Calculated properties

## Fe3Ga, (111) film, about 8 Å thick, with Pt for the outermost Fe
PBE results
workfunction: 4.83 eV

## CuAgInSn(11-20) (space group P3m1, No. 156), 4.3 Å film
revPBE results
workfunction: 4.10 eV

## IrPtO4(100) (space group P-421m, No. 113), 6.9 Å film
PBEsol results
workfunction: 6.80 eV

## α-tungsten diphosphide(100), 14.8 Å film
vdW-DF2 results
workfunction: 4.64 eV

## PtCo2Si6 (space group Immm), (001) surface, 17.3 Å film
r²SCAN results
workfunction: 4.98 eV

## Pt2Bi3Sb (space group R-3), (0001) surface, 7.9 Å film
PBEsol results
workfunction: 4.14 eV

## PdSn4 (space group Ccce), (001) surface, 9.6 Å film
PBEsol results
workfunction: 4.44 eV

## ordered Hf0.5Ti0.5GeSi(110) (space group F222, No. 22), 8.6 Å film
PBE results
workfunction: 4.08 eV

## NiAsP(010) (space group Pca21, No. 29), 11.1 Å film
PBEsol results
workfunction: 4.71 eV

## omega-titanium(0001), 9.3 Å film
PBEsol results
workfunction: 3.38 eV
experimental value: Ti (hcp, P63/mmc): work function = 4.45 eV ((0001) face)

## Mn2ZnAl(110) (space group P4/mmm, No. 123), 7.7 Å film
PBEsol results
workfunction: 4.46 eV

## elemental gallium(0001) (space group R-3m, No. 166), 12.3 Å film
rev-vdW-DF2 results
workfunction: 4.52 eV
experimental value: Ga (Cmce): work function = 4.2 eV (metallic)

## scandium diboride, slab model of the (11-20) surface, about 11 Å thick, with Zr for the outermost Sc
PBEsol results
workfunction: 3.84 eV

## AlSb, neutral Sb vacancy in a sheet, 36-atom cell
WC results
remark: doubtful
workfunction: 4.03 eV

## HfTi2, slab model of the (100) surface, about 7 Å thick ({111} on the underlying cubic axes)
PBE results
workfunction: 4.47 eV

## ordered W0.75Mo0.25(0001) (space group R-3m, No. 166), 3.7 Å film
r²SCAN results
workfunction: 4.06 eV

## tantalum disulphide (space group R-3m, No. 166), two-dimensional crystal, 3 layers
MS2 results
workfunction: 5.20 eV
experimental value: TaS2 (P63/mmc): work function = 5.6 eV

## ThGeTe(100) (space group I4/mmm, No. 139), 8.3 Å film
r2SCAN+SOC results
remark: doubtful: the cells may differ in a second way, such as a distortion that only some of them made, so their differences needn't come from the stated change
workfunction: 4.58 eV

## SrIn2, (10-10) film, about 9 Å thick
PBEsol results
workfunction: 4.26 eV

## WSeTe, Nb on the W site in a sheet, 8.33% Nb
PBEsol results
remark: doubtful: the k-mesh, or the interpolation on it, may be too coarse
workfunction: 4.74 eV

## MgCuO2(100) (space group Pmn21, No. 31), 5.0 Å film
PBEsol results
workfunction: 4.93 eV

## Th2Cu (space group I4/mcm), (101) surface, 11.1 Å film
r2SCAN+D3(BJ) results
workfunction: 3.15 eV

## ordered W0.25Mo0.75(010) (space group Cmmm, No. 65), 8.9 Å film
PBEsol results
workfunction: 4.78 eV

## CuAl2-type Ta2Ni(101), 5.8 Å film
r²SCAN results
workfunction: 4.20 eV

## AlCu (space group R-3m), (11-20) surface, 6.9 Å film
LDA results
workfunction: 4.52 eV

## ZrTa2C3(10-10) (space group P-3m1, No. 164), 11.0 Å film
r²SCAN results
workfunction: 4.49 eV

## hexagonal diamond Sn (space group P63/mmc), (0001) surface, 15.4 Å film, hydrogen-capped
PBE results
workfunction: 4.51 eV

## nickel diantimonide(010) (space group Pnnm, No. 58), 12.5 Å film
LDA results
workfunction: 4.69 eV

## ordered InTe0.5Se0.5(110) (space group P4/mmm, No. 123), 12.2 Å film
AM05 results
workfunction: 4.45 eV

## ordered W0.5Mo0.5N(100) (space group Pnnm, No. 58), 9.8 Å film
PBEsol results
workfunction: 4.37 eV

## C54 titanium disilicide(100) (space group Fddd, No. 70), 3.6 Å film
PBEsol results
workfunction: 3.95 eV
experimental value: TiSi2 (Fddd): work function = 4 eV (approximate mid-value of reported values)

## CaCO, slab model of the (100) surface, about 9 Å thick
LDA results
workfunction: 2.44 eV